* Ba9In4N [I4/m]: r2SCAN volume 42 Å³ per atom
* CsSb₂F₇ [No. 15]: r2SCAN volume 19 Å³ per atom; vs lab value: volume 18.58 Å³/atom (diffraction)
* Ti₂Nb [No. 11]: r2SCAN volume 18 Å³ per atom
* SrPt2Zn9 [I41/amd]: r2SCAN volume 16 Å³ per atom